With PBEsol, we obtain for N on the O site (N_O) (site 4 of 4) in Pt₂PbO₄ (space group P1̄) (6.25% N) a density of states within about 0.4 eV of the Fermi level of 0.333 states/eV per atom.
Calculations on Ba₂Pb₂Zr₃NbO₁₂ (space group I4mm) with PBEsol (remark: doubtful) yield a density of states within about 0.4 eV of the Fermi level of 0.191 states/eV per atom.
Calculations on Zn on the Co site (Zn_Co) in CoCuSn₂ (space group P3̄m1) (16.7% Zn) with PBEsol yield a density of states within about 0.4 eV of the Fermi level of 0.592 states/eV per atom.
With PBE, we obtain for Si on the Al site (Si_Al) in B2 NiAl (space group Pm3̄m) (1 in 16) a density of states within about 0.4 eV of the Fermi level of 0.417 states/eV per atom.
Calculations on B substituting for C (next to 1 Nb, 3 Ta and 2 Ti) in TiTa2NbC4 (space group P2/m) (25% B) with LDA yield a density of states within about 0.4 eV of the Fermi level of 0.314 states/eV per atom.
Calculations on antifluorite K₂OsBr₆ with PBEsol yield a density of states within about 0.4 eV of the Fermi level of 0.454 states/eV per atom, a spin polarisation near the Fermi level of -63.42 % and a largest spin moment on one atom of 1.396 μB.
Calculations on neutral antisite Ru on the Ir sublattice (Ru_Ir) (site 2 of 2) in TiRuIr₂O₈ (space group Pmmm) (24-atom cell) with LDA yield a density of states within about 0.4 eV of the Fermi level of 0.515 states/eV per atom and a largest spin moment on one atom of 0.001 μB.
Calculations on Si₅C₃ (space group Pm) with PBEsol yield a density of states within about 0.4 eV of the Fermi level of 0.146 states/eV per atom.
Calculations on a neutral Nb monovacancy (V_Nb) in NbWS₃Se (space group P3m1) (24-atom cell) with optB88-vdW yield a density of states within about 0.4 eV of the Fermi level of 0.312 states/eV per atom.
Calculations on a neutral Al monovacancy (V_Al) in θ-Al₂Cu (space group I4/mcm) (24-atom cell) with vdW-DF-C09 yield a density of states within about 0.4 eV of the Fermi level of 0.370 states/eV per atom.
Calculations on ScAuGe (space group P6₃mc) with LDA (remark: doubtful: the average over energy may be far from the value at the Fermi level itself, and can even change the other way) yield a density of states within about 0.4 eV of the Fermi level of 0.404 states/eV per atom.
Calculations on SnGe2Si7C2 (space group Cm) with GFN1-xTB (tight binding) yield a density of states within about 0.4 eV of the Fermi level of 0.172 states/eV per atom and a highest zone-centre vibration of the computed cell of 578.0 cm⁻¹.
Calculations on Mg on the Li site (Mg_Li) in InLiO (space group P4/mmm) (under -1.5% of biaxial strain in the (001) plane (on the ordered crystal's own axes), 12.5% Mg) with LDA yield a density of states within about 0.4 eV of the Fermi level of 0.131 states/eV per atom.
With PBEsol, we obtain for a neutral interstitial H atom (Hᵢ) in MoN (space group P6₃/mmc) (32-atom cell) a density of states within about 0.4 eV of the Fermi level of 0.390 states/eV per atom.
With PBE, we obtain for Ca₃La₃Pb₂ (space group R3̄m) a density of states within about 0.4 eV of the Fermi level of 0.883 states/eV per atom.
Calculations on Zr2NbCN2 (space group Cm) with PBEsol yield a density of states within about 0.4 eV of the Fermi level of 0.477 states/eV per atom.
With rev-vdW-DF2, we obtain for a neutral C monovacancy (V_C) in HfZr₂CN₂ (space group P3̄m1) (24-atom cell) a density of states within about 0.4 eV of the Fermi level of 0.282 states/eV per atom.
Calculations on CoCdSb₂S₂ (space group Pm) with LDA yield a density of states within about 0.4 eV of the Fermi level of 0.356 states/eV per atom.
Calculations on L10 NiPt (space group P4/mmm) with PBEsol yield a density of states within about 0.4 eV of the Fermi level of 1.471 states/eV per atom, a spin polarisation near the Fermi level of -34.49 %, a largest spin moment on one atom of 0.649 μB, a Drude plasma energy (mean over directions) of 7.127 eV, a Drude plasma energy (in the basal plane) of 7.262 eV and a Drude plasma energy (along c) of 6.849 eV. Experiment gives Ni0.5Pt0.5 (alloy, Fm-3m) an ordered moment of 0.28 μB (for Ni, magnetic diffuse neutron scattering).
With PBE, we obtain for ordered Sn₀.₂₅Ge₀.₆₂₅Si₀.₁₂₅ (space group P3m1) a density of states within about 0.4 eV of the Fermi level of 0.112 states/eV per atom.
Calculations on Sc on the Mg site (Sc_Mg) in C15 MgZn₂ (1 in 8) with revPBE yield a density of states within about 0.4 eV of the Fermi level of 0.343 states/eV per atom.
Calculations on a neutral Mo monovacancy (V_Mo) in MoSi₃C₄ (space group P3m1) (32-atom cell) with LDA (remark: doubtful: the average over energy may be far from the value at the Fermi level itself, and can even change the other way) yield a density of states within about 0.4 eV of the Fermi level of 0.204 states/eV per atom.
Calculations on neutral antisite Ti on the Si sublattice (Ti_Si) (6-fold site) in TiIrSi₂ (space group P2₁/m) (32-atom cell) with PBEsol yield a density of states within about 0.4 eV of the Fermi level of 0.552 states/eV per atom.
With PBE, we obtain for ZrTa₂Si₆ (space group C222) a density of states within about 0.4 eV of the Fermi level of 0.251 states/eV per atom.